* NaGaIn2Br6 [R-3]: DFT-LDA calculated smallest direct gap 1.755 eV
* Mg$_{2}$Sn$_{2}$P$_{3}$As [C2], under biaxial strain of +2.25% in the (001) plane, other dimensions fixed: HISS calculated smallest direct gap 2.108 eV, energy relative to the unstrained cell 11.55 meV/atom, mean in-plane stress, positive in tension 3.117 GPa
* chalcopyrite MgSiAs$_{2}$, under biaxial strain of +1.6% in the (100) plane, other dimensions fixed: DD-r2SCANH calculated smallest direct gap 2.029 eV [experimental value: unstrained MgSiAs2 (I-42d): band gap = 1.83 eV]
* Pb$_{4}$STe$_{3}$ [C2/m]: HSE calculated smallest direct gap 1.139 eV
* GaAl$_{2}$N$_{3}$ [Imm2]: SCAN+rVV10 calculated smallest direct gap 3.806 eV [experimental value: GaAl2N3 (alloy, P63mc): band gap = 4.87 eV (film, optical transmittance and reflectance)]
* SnGeO$_{4}$ [P2$_{1}$2$_{1}$2]: DD-RSH-CAM calculated smallest direct gap 4.728 eV
* Mg₈SSeTe₆ [Pm], uniaxial strain ε = +2% along [010]: HSE calculated smallest direct gap 3.254 eV, energy relative to the unstrained cell 1.498 meV/atom, uniaxial stress, positive in tension 0.766 GPa
* RbZnAs [P$\bar{6}$m2]: HSE calculated smallest direct gap 1.003 eV
* Zr$_{3}$Ge$_{3}$N$_{8}$ [R$\bar{3}$m]: AM05 calculated smallest direct gap 1.484 eV
* Rh2O3(II)-type In$_{2}$O$_{3}$, +1.5% biaxial strain parallel to (001): optB86b-vdW calculated smallest direct gap 0.927 eV [experimental value: unstrained In2O3 (cubic, Ia-3): band gap = 2.8 eV]
* Al$_{3}$PAsSb [C222$_{1}$]: r2SCAN+D3(BJ) calculated smallest direct gap 1.537 eV
* ZrSn$_{2}$S$_{2}$Se$_{4}$ [C2/m]: r2SCANh calculated smallest direct gap 1.454 eV
* chalcopyrite ZnSiN$_{2}$, at 2.5 gigapascals: CAM-B3LYP calculated smallest direct gap 8.015 eV
* Al$_{4}$PSb$_{3}$ [P$\bar{4}$m2]: HSE calculated smallest direct gap 1.470 eV
* Li$_{3}$MoO$_{3}$F$_{3}$ [R3], -2% biaxial strain parallel to (0001): DD-PBE0 calculated smallest direct gap 7.439 eV
* SnS [P3m1], -0.75% biaxial strain parallel to (0001): B3LYP calculated smallest direct gap 2.495 eV [experimental value: unstrained SnS (orthorhombic layered, Pnma): smallest direct gap = 1.33 eV (single crystal, 300 K, spectroscopic ellipsometry)]
* Ga$_{4}$As$_{2}$BiP [I$\bar{4}$], -0.8% biaxial strain parallel to (110): HSE12s calculated smallest direct gap 0.811 eV, energy relative to the unstrained cell 1.464 meV/atom, mean in-plane stress, positive in tension -1.226 GPa
* Hf$_{4}$Se$_{7}$S [Cm]: DD-r2SCANH+SOC calculated smallest direct gap 1.147 eV
* Al$_{2}$TeSe [R3m]: evGW@r2SCAN calculated smallest direct gap 2.603 eV
* GaAlNP [Pmc2$_{1}$], at 9 gigapascals: HSEsol calculated smallest direct gap 1.235 eV
* LuScV$_{2}$O$_{8}$ [I$\bar{4}$m2]: HSE calculated smallest direct gap 4.399 eV
* Li$_{2}$CaMgBr$_{4}$Cl$_{2}$ [P1], -1% [010] uniaxial strain: MGGAC calculated smallest direct gap 6.306 eV
* Li$_{3}$Cl$_{2}$At [Imm2]: rev-vdW-DF2 calculated smallest direct gap 3.286 eV
* 4H-SiC [P6$_{3}$mc], +1% biaxial strain parallel to (10$\bar{1}$0): HSE calculated smallest direct gap 4.341 eV [experimental value: unstrained SiC (3C, F-43m): smallest direct gap = 6.0 eV (298 K)]